First-principles data

Compound, Space group, System, Theory, Remark, Result, lab value
GeSi3W2, "Amm2, orthorhombic", -, PET-OMAD-S (machine-learned potential), -, volume 14 Å³ per atom, -
LiBaTiNbO6, F-43m, -, MACE-MPA-0+D3(BJ) (machine-learned potential), without LO-TO splitting, highest zone-center phonon frequency 843 cm⁻¹, -
zinc vanadium oxide Zn2VO4, "Imma, orthorhombic", -, PBE+U, -, lattice constant a 6.017 Å; lattice constant b 6.032 Å; lattice constant c 8.564 Å, -
Al4S2SeTe, "P3m1, trigonal", -, DFT-LDA, -, theoretical smallest direct gap 0.845 eV, -
magnesium zinc oxide MgZnO2, "R-3m, rhombohedral", +1% uniaxial deformation along [1-100], DFT (PBE), -, theoretical smallest direct gap 2.674 eV, "MgZnO2 (alloy, P63mc): band gap = 4.5 eV (film)"
CGeSi2, "P3m1, trigonal", (0001)-plane biaxial strain: +0.5%, GFN1-xTB (tight binding), -, volume 17 Å³ per atom, -
As4In5P, "R3m, rhombohedral", -, PET-OMAD-S (machine-learned potential), -, volume 28 Å³ per atom, -
hafnium platinum sulfide HfPtS4, -, "atomically thin sheet, strained +1.5% along both in-plane axes", DFT (PBE), -, ionization potential 6.1 eV, -